Formula & Symmetry & Case & Theory & Remark & Atomic volume [A^3/atom] & experiment \\
\hline
Al3CuMg3Ge2 & P-62m & - & revTPSS & - & 17.0 & - \\
Cu4PdY & R3m & - & r²SCAN-L & - & 15.2 & - \\
Be7CdS5Se3 & P3m1 & +0.5% equibiaxial strain in (0001) & r²SCAN & - & 16.8 & - \\
ZnLiKO2 & P3m1 & - & r²SCAN & - & 12.6 & - \\
KBaHgSb & F-43m & - & PET-MAD-S 1.6+D3(BJ) (machine-learned potential) & - & 35.2 & - \\
Ca2SrTeO6 & R-3 & - & r²SCAN & - & 14.3 & - \\
AgCuSc2Se4 & Cm & 6 GPa & GGA-PBEsol & - & 19.5 & - \\
Au3Sr & R-3m & - & r²SCAN & - & 24.1 & - \\
Zn3MgSi2O8 & Cm & - & rigid-ion Morse (force field) & - & 9.0 & - \\
Al4GaIn3La2 & Amm2 & - & GGA-PBEsol & - & 22.7 & - \\
Y2InSc3N6 & P3m1 & - & PET-OMAD-S (machine-learned potential) & - & 12.4 & - \\
ZrIBr2 & Ama2 & - & rVV10 & - & 33.2 & - \\
Pd2AuZn3 & P4/mmm & - & DFT-LDA & - & 13.9 & - \\
AgAu2CdBa & F222 & - & r²SCAN & - & 24.9 & - \\
Sn3CuBa & I4mm & +0.5% equibiaxial strain in (100) & optB88-vdW & - & 28.0 & - \\
PtSnS2Te2 & P2/m & - & DFT-LDA & doubtful: it relaxed to a cell whose proportions differ from the given one's by over 8% & 23.5 & - \\
Al4PtIr & C2/m & - & MACE-MPA-0 (machine-learned potential) & - & 14.6 & - \\
NbRu2Mo3 & Amm2 & - & r²SCAN & - & 15.4 & - \\
Al3NP2 & P3m1 & at 10 GPa & optB88-vdW & - & 16.0 & - \\
In2Zn2Zr3Hf & I4mm & - & r²SCAN & - & 20.0 & - \\
BiIr2Hf2Sb & P-4m2 & - & r²SCAN-L & - & 21.6 & - \\
Y2Sr2O5 & C2/m & - & HSE & - & 16.0 & - \\
CuLi4NBrCl & Imm2 & -0.5% equibiaxial strain in (010) & WC & - & 16.3 & - \\
Zn3Hg2CdTe6 & P3m1 & - & PBEsol+U & - & 31.0 & - \\
Ti3Zr3Ge2P & P-62m & - & MACE-MPA-0 (machine-learned potential) & - & 17.5 & - \\
SnGeSi & C2/m & -1.6% equibiaxial strain in (100) & BEEF-vdW & - & 26.0 & - \\
Ga2Ir & Fm-3m & - & optB88-vdW & - & 17.6 & Ga2Ir (Cmcm): volume = 15.32 Å³/atom (diffraction) \\
CdI2-type SnSe2 & - & 1 GPa & rVV10 & - & 26.3 & SnSe2 (P-3m1) at ambient pressure: volume = 25.64 Å³/atom (diffraction) \\
In2NaKI2Br2 & P2/m & - & GGA-PBEsol & - & 36.2 & - \\
Y5Zn & P4/mmm & - & r²SCAN+rVV10 & - & 29.5 & - \\
In5CuCa & P4/mmm & - & PET-OMat-S (machine-learned potential) & - & 24.6 & - \\
Zn2AuPt3 & P4/mmm & - & r²SCAN & - & 14.9 & - \\